DFT results

Within PBE0, B2 IrAl is found to have a lattice constant a of 2.984 Å. In the lab, IrAl (Pm-3m) shows a = 2.988 Å (B2, Ir-rich, nominal 49 at.% Al, ingot alloy, XRD).
Within revPBE, orthorhombic Ag$_{2}$PdO$_{2}$ (Immm, #71) is found to have a lattice constant a of 3.076 Å, a lattice constant b of 4.583 Å and a lattice constant c of 10.568 Å. When Ag2PdO2 (Immm) is measured, a = 3.008 Å (X-ray powder diffraction, on the paper's own axes).
Within AM05, K3Cu3Th2S7 (Cmcm) is found to have a lattice constant a of 4.018 Å, a lattice constant b of 14.305 Å and a lattice constant c of 24.388 Å.
Within RPBE, beta-Na2S2 (P63/mmc) is found to have a lattice constant a of 4.599 Å and a lattice constant c of 10.586 Å. Experimentally, Na2S2 (P63/mmc) has a = 4.494, c = 10.228 Å (X-ray rotation and powder photographs).
CuSiO$_{3}$·H$_{2}$O dioptase was studied in BEEF-vdW, where its lattice constant a equals 14.822 Å and its lattice constant c equals 7.913 Å. In experiments on it, a = 14.61, c = 7.8 Å (dioptase (phenacite type), 298 K, X-ray diffraction).
Within revPBE, tetragonal Tl$_{4}$PbTe$_{3}$ (I4/mcm, #140) is found to have a lattice constant a of 9.117 Å and a lattice constant c of 13.770 Å. In experiments on it, a = 8.841, c = 13.056 Å (tetragonal, X-ray diffraction).
Within r²SCAN+D3, skutterudite CoP$_{3}$ is found to have a lattice constant a of 7.651 Å. In the lab, it shows a = 7.707 Å.
orthorhombic Rb$_{2}$CuVS$_{4}$ (Fddd, #70) was studied in revPBE, where its lattice constant a equals 5.512 Å, its lattice constant b equals 14.085 Å and its lattice constant c equals 24.868 Å. When it is measured, a = 5.448, b = 13.31, c = 23.431 Å (293 K, diffraction, on the paper's own axes).
orthorhombic Ba$_{4}$Ru$_{3}$O$_{10}$ (Cmce, #64) was studied in r²SCAN+D4, where its lattice constant a equals 5.764 Å, its lattice constant b equals 13.239 Å and its lattice constant c equals 13.066 Å. In experiments on it, a = 5.776, b = 13.271, c = 13.083 Å (single crystal, 295 K, single-crystal X-ray diffraction, on the paper's own axes).
Within HSEsol, α-CuInSe$_{2}$ is found to have a lattice constant a of 5.755 Å and a lattice constant c of 11.578 Å. In the lab, CuInSe2 (I-42d) shows a = 5.782, c = 11.564 Å (chalcopyrite).
Within r²SCAN, cubic CdF$_{2}$ is found to have a lattice constant a of 5.389 Å. When it is measured, a = 5.388 Å (cubic).
Hf$_{2}$InC MAX phase was studied in r²SCANh, where its lattice constant a equals 3.314 Å and its lattice constant c equals 14.770 Å. In the lab, Hf2InC (P63/mmc) shows a = 3.3, c = 14.73 Å (MAX phase).
nichromite (NiCr$_{2}$O$_{4}$) was studied in BEEF-vdW, where its lattice constant a equals 8.396 Å. Experiment gives NiCr2O4 (Fd-3m) a = 8.32 Å (H1_1 (spinel type), diffraction).
Within r²SCAN+D4, witherite (BaCO$_{3}$) is found to have a lattice constant a of 6.349 Å, a lattice constant b of 5.323 Å and a lattice constant c of 8.931 Å. When it is measured, a = 6.434, b = 5.315, c = 8.904 Å (diffraction, on the paper's own axes).
Within PBE+D3, monoclinic SnGeS$_{3}$ (P2$_{1}$/c, #14) is found to have a lattice constant a of 7.184 Å, a lattice constant b of 10.019 Å, a lattice constant c of 6.871 Å and a cell angle β of 105.17 degrees. In experiments on it, b = 10.22, c = 6.873 Å (on the paper's own axes).
Within BLYP, MnP-type NiSi (Pnma) is found to have a lattice constant a of 5.260 Å, a lattice constant b of 3.404 Å and a lattice constant c of 5.775 Å. As measured, it has a = 5.186, b = 3.331, c = 5.625 Å (powder X-ray diffraction, on the paper's own axes).